{"compound": "chalcopyrite CuBSe₂", "system": "-4.5% uniaxial strain along [001]", "method": "CAM-B3LYP", "computed bandgap [eV]": 5.00}
{"compound": "ZnCdMgO₃", "space_group": "P3m1", "system": "+1.5% uniaxial strain along [1-100]", "method": "r²SCAN-L", "computed bandgap [eV]": 0.72}
{"compound": "Ag2PS3", "space_group": "Imm2", "method": "SG4", "computed bandgap [eV]": 0.00}
{"compound": "BaSn3Pd", "space_group": "I4mm", "method": "HSE06 hybrid DFT", "computed bandgap [eV]": 0.00}
{"compound": "B₇NAs₆", "space_group": "I4̄m2", "method": "GW (G0W0 from r²SCAN)", "computed bandgap [eV]": 0.97}
{"compound": "Ca4S3Se", "space_group": "P4/mmm", "method": "TM", "computed bandgap [eV]": 2.29}
{"compound": "NbHf₂LaO₈", "space_group": "I4̄", "method": "TPSSh", "computed bandgap [eV]": 4.62}
{"compound": "EuGe2", "space_group": "I4/mmm", "method": "PBEsol+U+SOC", "computed bandgap [eV]": 0.00}
{"compound": "stibnite diantimony trisulfide", "space_group": "Pnma", "method": "r²SCANh", "computed bandgap [eV]": 1.93, "experiment": "band gap = 1.72 eV (orthorhombic, 298 K, direct)"}
{"compound": "CsLuS2", "space_group": "P63/mmc", "method": "DD-RSH-CAM", "computed bandgap [eV]": 3.69}
{"compound": "Al₅C₃N", "space_group": "P6₃mc", "system": "-1.5% biaxial strain in the (10-10) plane", "method": "evGW0@r²SCAN", "computed bandgap [eV]": 1.50, "experiment": "unstrained Al5C3N (alloy, P63/mmc): band gap = 2.2 eV"}
{"compound": "Al₃CuNi₂Y₃", "space_group": "P6̄2m", "method": "HSE06 hybrid DFT", "computed bandgap [eV]": 0.00}
{"compound": "Al₃CuRhPt", "space_group": "Pmm2", "system": "on the lattice of PtAgCuAl3", "method": "r²SCAN-L", "computed bandgap [eV]": 0.00}
{"compound": "MgNaSb", "space_group": "P4/nmm", "method": "r²SCAN+rVV10", "computed bandgap [eV]": 1.44}
{"compound": "KRbSrZn2Se4", "space_group": "Cm", "method": "HSE06 hybrid DFT", "computed bandgap [eV]": 2.59}
{"compound": "AlNi₂W", "space_group": "P4/mmm", "method": "r2SCAN meta-GGA", "computed bandgap [eV]": 0.00}
{"compound": "BeZnTe2", "space_group": "R3m", "system": "-1.2% biaxial strain in the (0001) plane", "method": "r2SCAN meta-GGA", "computed bandgap [eV]": 2.04}
{"compound": "SnGe₃C₂", "space_group": "P3m1", "system": "+0.8% biaxial strain in the (0001) plane", "method": "PBEsol+D3", "computed bandgap [eV]": 0.00}
{"compound": "GaCaSr", "space_group": "P4/nmm", "method": "AM05", "computed bandgap [eV]": 0.00}
{"compound": "Pt3Se4Te2", "space_group": "P3m1", "system": "+1.6% uniaxial strain along [11-20], other dimensions held", "method": "HSEsol", "computed bandgap [eV]": 0.00}
{"compound": "tau-manganese aluminum", "system": "-0.5% uniaxial strain along [100]", "method": "HSE06 hybrid DFT", "computed bandgap [eV]": 0.00}
{"compound": "AuLi₄NI₂", "space_group": "Immm", "method": "DD-r²SCANH", "computed bandgap [eV]": 2.72}
{"compound": "Hg₄SSe₂Te", "space_group": "Pmm2", "method": "HSE06 hybrid DFT", "computed bandgap [eV]": 0.00}
{"compound": "CdZnO₂", "space_group": "I4̄2d", "system": "at 12 GPa", "method": "GW (G0W0 from r²SCAN)", "computed bandgap [eV]": 1.22}